pyrite-type CdSe2, neutral O interstitial defect, 24-atom cell | HSE06@PBE | calculated widest gap near the Fermi level 1.415 eV | calculated gap between filled and empty levels 1.415 eV
NiSi2 (R-3m), Sb substituting for Si, under -2% of biaxial strain in the (111) plane, 6.25% Sb | DFT (PBE) | lattice constant a 3.772 Å | lattice constant c 9.951 Å | mean distance from the doped site to its 10 nearest neighbours 2.683 Å | change in volume per atom 3.720 %
(10-10)-oriented 3R-InCuO2 surface, 4.8 Å film | DFT (PBEsol) | work function 5.43 eV
CoRh (P63/mmc) | WC | density of states within about 0.2 eV of the Fermi level 1.457 states/eV per atom | mean Fermi velocity 3.004 10⁵ m/s | spin polarisation near the Fermi level -12.96 % | largest spin moment on one atom 1.780 μB
L10 CoPt (P4/mmm), (110) surface, 7.5 Å film | DFT (PBEsol) | mean distance to the nearest neighbour 2.534 Å | distance between the film's outermost nuclei 5.597 Å | shortest distance between two atoms 2.518 Å
SiGe3O8 (C2) | DFT (PBEsol) | volume 14.7 Å³/atom
(10-10)-oriented CoF3 surface (R-3c), 5.9 Å film | DFT (PBE) (remark: not the ground state) | ionization energy 7.93 eV
Cu2SrSb2 (P4/nmm), Bi substituting for Sb (5-fold site), 12.5% Bi | DFT (PBEsol) (remark: doubtful) | density of states within about 0.4 eV of the Fermi level 0.256 states/eV per atom
Y2Se3 (R-3m), sheet, 1 layer | PET-OMat-S+D3(BJ) (machine-learned potential) | cleavage energy 0.32 J/m2
PtSTe (P-3m1) | rev-vdW-DF2 | density of states within about 0.4 eV of the Fermi level 0.448 states/eV per atom
Mo2TiHfSi4 (C2/m) | DFT (r2SCAN) | volume 15.3 Å³/atom
In3TeSeS (P3m1) | DFT (PBE) (remark: doubtful: it includes the strain energy of another functional's geometry) | formation energy -0.40 eV/atom
vacancy-ordered double perovskite SnRb2Cl6, Al substituting for Sn, 1 in 4 | DFT (PBEsol) (remark: doubtful) | net spin moment of the cell 0.500 μB | largest spin moment on one atom 0.049 μB
(100)-oriented In5Sb4Bi surface (Imm2), 7.0 Å film | DFT (PBEsol) | electron affinity 4.42 eV
(101)-oriented Fe2RbAs2 surface (I4/mmm), 10.7 Å film | MACE-MPA-0 (machine-learned potential) | surface energy 0.73 J/m2
(110)-oriented AlN surface (F-43m), 9.3 Å film | DFT (PBE) | calculated band gap 2.57 eV; vs lab value: bulk AlN (zincblende, F-43m): band gap 5.34 eV
Sr2OS (R-3m) | DFT (PBEsol) | calculated band gap 2.36 eV
(11-20)-oriented GaScN2 surface (P3m1), 10.2 Å film | SCAN | calculated smallest direct gap 2.161 eV
(001)-oriented orthorhombic BaH2 surface, 11.6 Å film | DFT (PBEsol) | distance between the film's outermost nuclei 9.802 Å | shortest distance between two atoms 2.546 Å
Ti3SrBa2O9 (P4mm), neutral O vacancy (site 2 of 6), 30-atom cell | DFT (PBE) (remark: doubtful: the moment doesn't fit the electron count, so bands are partly filled on this k-mesh) | calculated widest gap near the Fermi level 1.955 eV | calculated gap between filled and empty levels 0.000 eV
(010)-oriented Sb4Se3Te3 surface (C2/m), 8.3 Å film | DFT (PBEsol) | electron affinity 4.07 eV
cubic perovskite ZrBaO3, neutral Zr vacancy, 40-atom cell | LAK (remark: doubtful: the moment doesn't fit the electron count, so bands are partly filled on this k-mesh) | calculated widest gap near the Fermi level 3.149 eV | calculated gap between filled and empty levels 0.000 eV; vs lab value: undoped ZrBaO3 (Pm-3m): band gap 4.97 eV (powder, 295 K, diffuse reflectance)
Co2GeSi (P21) | DFT (r2SCAN) | volume 11.3 Å³/atom
Mg2SiO4 (Fd-3m), neutral Si vacancy, 56-atom cell | DFT (PBEsol) | net spin moment of the cell 4.001 μB | largest spin moment on one atom 0.587 μB
MoTaAs4 (P1) | DFT (LDA) | volume 17.0 Å³/atom
(010)-oriented SnSiO4 surface (Cmmm), 9.7 Å film | HSE06@PBE | calculated smallest direct gap 3.132 eV
Sn2Si2GeC3 (R3m) | DFT (PBE) | density 5.240 g/cm³ | mean distance to the nearest neighbour 2.061 Å | lattice constant a 3.230 Å | lattice constant c 42.32 Å | mean distance from Ge to its 4 nearest neighbours 3.049 Å | mean distance from C to its 4 nearest neighbours 2.028 Å
(110)-oriented Sn4Ni3 surface (C2/m), 3.8 Å film | DFT (r2SCAN) | mean distance to the nearest neighbour 2.528 Å | distance between the film's outermost nuclei 2.764 Å | shortest distance between two atoms 2.503 Å
AlInN2 (Cm) | DFT (PBEsol) | lattice constant a 12.18 Å | lattice constant b 3.303 Å | lattice constant c 7.919 Å
(10-11)-oriented Ni2Fe3 surface (R-3m), 9.9 Å film | DFT (PBEsol) | surface energy 2.70 J/m2
β-Lu2Si2O7 | DFT (PBEsol) | mean distance from Lu to its 6 nearest neighbours 2.216 Å
(001)-oriented VSi2 surface (Fddd), 12.5 Å film | DFT (LDA) | work function 4.43 eV; vs lab value: VSi2 (P6422): work function 4.63 eV (photoemission in ultrahigh vacuum)